ordered Ta0.25Nb0.75C [#221]; DFT-PBEsol (remark: doubtful: the k-mesh, or the interpolation on it, may be too coarse); N(E) within ~0.4 eV of E_F: 0.349 states/eV per atom
Pt5AlP [#123], neutral aluminum vacancy (V_{Al}), 28-atom cell; DFT-PBEsol; mean radial displacement of the defect's first coordination shell (positive outward): -0.009 angstrom; largest host-atom relaxation distance: 0.022 angstrom
ZrO2 [P42/nmc], (100) surface, 5.4 Å film; DFT-PBEsol; ionization energy: 5.0 eV
Zr2InC MAX phase [#194], zinc atom occupying an indium lattice site (Zn_{In}), 1 in 8; DFT-r2SCAN (remark: doubtful: it includes the strain energy of another functional's geometry); substitution energy: 1.0 eV
Nb2N3(10-10) slab [#164], 7.8 Å film; DFT (LDA); N(E) within ~0.2 eV of E_F: 0.255 states/eV per atom
TiMo(110) slab [#12], 9.8 Å film; DFT (LDA); N(E) within ~0.2 eV of E_F: 1.209 states/eV per atom
Fe3Si [#225]; DFT (LDA); calculated band-gap energy: 0.0 eV [expt.: band gap 0 eV (metallic, no gap)]
HfWO5 [#26]; MACE-MPA-0 (machine-learned potential); shear modulus (VRH average): 20.82 GPa; aggregate Young's modulus Y (VRH): 52.05 GPa; Voigt-Reuss-Hill Poisson ratio ν_VRH: 0.250; longitudinal acoustic velocity (polycrystalline average): 3.269 km s⁻¹; shear sound speed (polycrystalline): 1.888 km s⁻¹; Debye temperature (elastic): 238.3 K
ordered W0.5Mo0.5Se1.75Te0.25 [#6], freestanding sheet, 2 layers; PBE+D3(BJ); energy of cleavage: 0.6 J m-2
ZrTaC2(110) slab [#123], 4.6 Å film; DFT-r2SCAN; vacuum work function: 3.0 eV
NiSb2 [Pnnm]; MACE-MPA-0 (machine-learned potential); mean atomic volume: 22 A^3/atom [expt.: volume 19.00 Å³/atom (diffraction)]
GeTi3O8 [#160]; rigid-ion Morse (force field); mean atomic volume: 23 A^3/atom